Computed values

Formula & Space group & experiment & Method & Remark & net magnetization [μB per atom] \\
\hline
Be$_{3}$LaPt$_{2}$ & #191 & - & r2SCAN & - & 0.00 \\
CeSi & P4/mmm & CeSi (orthorhombic FeB-type, Pnma): saturation moment per atom = 0.875 μB (single crystal) & r2SCAN & - & 0.00 \\
Mn$_{6}$O$_{9}$Y$_{2}$ & #12 & - & r2SCAN & - & 0.00 \\
Ba2CoRuO6 & P63mc & - & r²SCAN+U & - & 0.00 \\
GdSiZn & #187 & - & r2SCAN & - & 2.46 \\
MnPd2F6 & Cmmm & - & r²SCAN+U & - & 0.00 \\
TaTc$_{2}$Zr & #225 & - & r2SCAN & - & 0.00 \\
PPdTi & #189 & - & r2SCAN & - & 0.21 \\
IIrSe & #198 & - & optB86b-vdW & - & 0.00 \\
AsMnTl & #123 & - & r2SCAN & - & 0.00 \\
CsH$_{6}$NaNi$_{2}$ & #194 & - & r2SCAN & - & 0.00 \\
Na2YO(PO4) & P4/nmm & - & r2SCAN & - & 0.00 \\
AsClNbO$_{5}$Rb & #129 & - & r2SCAN & - & 0.00 \\
AlF3 & Pm-3m & - & PBE & - & 0.00 \\
NaS$_{4}$TlZn$_{2}$ & #166 & - & r2SCAN & - & 0.00 \\
Li2CoOS & Pmma & - & r2SCAN & - & 0.00 \\
LuNiAl & Pnma & - & r2SCAN & - & 0.00 \\
BaH$_{6}$LaMn & #129 & - & PBE & - & 0.00 \\
BeB5P3 & P3m1 & - & PBE & - & 0.00 \\
F$_{7}$Hg$_{2}$La & #71 & - & r2SCAN & - & 0.00 \\
C6H2O2Cl4 & P21/c & - & r²SCAN+D4 & - & 0.00 \\
F$_{5}$Mn$_{2}$ & #15 & - & r²SCAN+U+rVV10 & - & 1.29 \\
B$_{6}$Ca$_{2}$Ir$_{9}$ & #166 & - & r2SCAN & - & 0.00 \\
AsKSe$_{2}$ & #9 & - & rev-vdW-DF2 & - & 0.00 \\
perovskite dysprosium orthogallate & - & - & HSE06 & 4f moments left out & 0.00 \\
KO$_{8}$S$_{2}$Sc & #146 & - & PBE0 & - & 0.00 \\
CsMn$_{2}$Sb$_{3}$Zn$_{2}$ & #194 & - & r²SCAN+rVV10 & - & 0.00 \\
calcium ferrite-type CaAl$_{2}$O$_{4}$ & - & - & r2SCAN & - & 0.00 \\
ThIF₃ & P-6m2 & - & r2SCAN & - & 0.00 \\
CrO$_{6}$Sb$_{3}$ & #160 & - & r²SCAN+U & - & 0.00 \\
Al$_{3}$C$_{3}$Sc & #160 & - & r²SCAN+rVV10 & - & 0.00 \\
Li$_{2}$S$_{4}$Zn$_{3}$ & #215 & - & PBE & - & 0.00 \\